We ran r2SCANh on tetragonal Ni2B in I4/mcm, No. 140 and found that its enthalpy of formation is -0.3 eV atom⁻¹. When it is measured, the formation enthalpy is -63.8 kJ/mol, or -0.22 eV/atom (tetragonal, 298 K).

When orthorhombic Gd2Ba3P4S16 in Pbcn, No. 60 is calculated with r2SCAN+D3, the computed lowest direct bandgap is 2.60 eV.

When polydymite (Ni3S4) is calculated with OFR2, the unit-cell edge length a is 9.366 angstrom. In the lab, it shows a = 9.476 Å (spinel).

When γ-AlTi in P4/mmm, No. 123 is calculated with r2SCAN, the enthalpy of formation is -0.4 eV atom⁻¹. Measurements on it find a formation enthalpy of -72.7 kJ/mol.